Computed values

## SnHfO3 (No. 87), with the lattice vectors of GeHfO3
DFT (PBE) results
calculated E_g: 1.41 eV

## In4AlP5 (Cm), -1.5% uniaxial strain along [010]
DFT (PBEsol) results
a-axis lattice constant: 13.60 Å
lattice parameter b: 4.037 Å
c-axis lattice parameter: 10.06 Å
density: 4.413 g/cm³
mean nearest-neighbor separation: 2.467 Å
shortest center-to-vertex distance in the P coordination polyhedron: 2.369 Å

## PbGeSi4 (P3m1)
PET-MAD-S 1.6 (machine-learned potential) results
remark: without LO-TO splitting
ω_max(Γ): 484 cm^-1

## ordered Ta0.5Nb0.5S2 (No. 187), +0.8% isotropic strain within the (0001) plane
rVV10 results
strain perpendicular to the (0001) plane: -0.361 %

## SnSeS, two-dimensional (2D) nanosheet
HSE06@PBE results
calculated E_g: 1.78 eV

## TlHgCl3 (No. 221)
PET-MAD-S 1.6 (machine-learned potential) results
compression modulus: 36 GPa

## ordered W0.5Mo0.5S2 (No. 187), +1.5% isotropic strain within the (0001) plane
PBE+D3(BJ) results
calculated E_g: 0.66 eV
lab value: unstrained W0.5Mo0.5S2 (alloy, P63/mmc): band gap = 1.4 eV (photoluminescence at ambient conditions)

## SnGe (I-4m2)
DFT (PBE) results
calculated E_g: 0.00 eV

## HgZnAl6 (P4/mmm), +1.2% biaxial strain in the (110) plane
DFT (PBEsol) results
remark: doubtful
total energy per atom referenced to zero strain: 2.179 meV per atom

## lautite (CuAsS) (No. 62), +1.5% isotropic strain within the (001) plane
DFT (PBEsol) results
a-axis lattice constant: 11.43 Å
lattice parameter b: 3.815 Å
c-axis lattice parameter: 5.269 Å
density: 4.929 g/cm³
mean nearest-neighbor separation: 2.273 Å
shortest center-to-vertex distance in the S coordination polyhedron: 2.266 Å
lab value: CuAsS (Pnma): a = 11.356, b = 3.754, c = 5.453 Å (diffraction, on the paper's own axes); unstrained CuAsS (lautite, Pna21): density = 4.9 g/cm³ (measured)

## PbGe3 (No. 63)
DFT-LDA results
remark: without LO-TO splitting
ω_max(Γ): 262 cm^-1

## Hf3N2 (R3m), -1.6% biaxial strain in the (10-10) plane
CHGNet 0.3.0 (machine-learned potential) results
V/N: 13.9 Å³/atom

## Cu2Sc2S3Se (No. 5)
PET-OMat-S (machine-learned potential) results
remark: without LO-TO splitting
ω_max(Γ): 342 cm^-1

## B4P2AsSb (No. 8)
DFT-LDA results
V/N: 13.2 Å³/atom

## AuAlTeSe (P4/nmm), -1.5% biaxial strain in the (001) plane
rev-vdW-DF2 results
V/N: 23.2 Å³/atom

## hcp Re (P63/mmc), -1.6% uniaxial strain along [1-100]
DFT (PBE) results
remark: without LO-TO splitting
ω_max(Γ): 121 cm^-1

## ordered PdTe0.5Se1.5 (No. 4), +0.5% strain applied along the [001] axis
DFT (PBEsol) results
calculated E_g: 0.00 eV

## Cs2In2Br3F3 (R3m)
PET-MAD-S 1.6 (machine-learned potential) results
V/N: 28.7 Å³/atom

## L10-ordered MnGa, pressure: 3 GPa
DFT (PBE) results
DOS near E_F (about ±0.2 eV): 0.461 states/eV per atom
⟨v_F⟩: 5.302 10⁵ m/s
spin polarization ratio near the Fermi energy: -26.56 %
largest on-site spin moment: 2.432 Bohr magnetons

## AgBaGaF6 (P312)
DFT (PBE) results
elastic tensor component C33: 53.24 GPa
elastic tensor component C44: 22.67 GPa

## Sc2Pt8AlSb (R3m), at 3 GPa
DFT (PBEsol) results
DOS near E_F (about ±0.4 eV): 0.473 states/eV per atom

## CdPbSi (P63/mmc)
DFT-LDA results
remark: doubtful: it includes the strain energy of another functional's geometry
ΔH_f: 0.41 eV per atom

## CsCuCl3 (C2221)
PBE+D4 results
calculated E_g: 0.37 eV
lab value: CsCuCl3 (perovskite): optical gap = 2.2 eV (film, direct, UV-Vis Tauc plot)

## ordered Zr0.5Ti0.5Ge (No. 166)
rev-vdW-DF2 results
V/N: 19.0 Å³/atom